Zr3Hf2TiGe2P [Amm2], Amm2 order with 67% unlike pairs by DFT (r2SCAN) -> cell volume per atom 19 Å^3/atom
tetragonal Ta2Ni3 [No. 129], +1% (001) biaxial strain by DFT (PBEsol) -> cell volume per atom 13 Å^3/atom
HfTiSnS6 [R-3] by PET-OMat-S+D3(BJ) (machine-learned potential) -> cell volume per atom 21 Å^3/atom
orthorhombic Ti6Co5Cu [No. 71] by MACE-MPA-0 (machine-learned potential) -> cell volume per atom 13 Å^3/atom
V2GaC MAX phase, -1.2% (10-10) biaxial strain by MACE-MPA-0 (machine-learned potential) -> cell volume per atom 12 Å^3/atom
rhombohedral GdNiO2 [No. 166] by DFT (PBEsol) -> cell volume per atom 16 Å^3/atom
C6Al2Cl10N2S4 [P-1], at 1.5 GPa by DFT-LDA -> cell volume per atom 19 Å^3/atom; vs expt.: C6Al2Cl10N2S4 (P-1) at ambient pressure: volume 22.63 Å³/atom (293 K, diffraction)
cubic GeTe [No. 225], under 8 GPa by PET-OMat-S (machine-learned potential) -> cell volume per atom 24 Å^3/atom; vs expt.: GeTe (Fm-3m) at ambient pressure: volume 26.81 Å³/atom (diffraction)
Ti2MnPd2CoAl2 [P-4m2] by hybrid DFT (HSE06) (remark: doubtful) -> cell volume per atom 14 Å^3/atom
tetragonal Hf2GeAs3 [No. 115] by DFT (PBEsol) -> cell volume per atom 18 Å^3/atom
rhombohedral Sr2PtAl [No. 160], +2.4% (0001) biaxial strain by mBEEF -> cell volume per atom 35 Å^3/atom
rhombohedral InGaSeTe [No. 160] by vdW-DF2 -> cell volume per atom 34 Å^3/atom
spinel CoFe2O4 [Fd-3m], at 6 GPa by rigid-ion Morse (force field) -> cell volume per atom 10 Å^3/atom
rhombohedral Al4BN4As [No. 160], under 1 GPa by PET-OMAD-S (machine-learned potential) -> cell volume per atom 11 Å^3/atom
rhombohedral PdHg6 [No. 166] by DFT (PBEsol) -> cell volume per atom 27 Å^3/atom
tetragonal Nb8Ni [No. 139] by DFT (PBEsol) -> cell volume per atom 17 Å^3/atom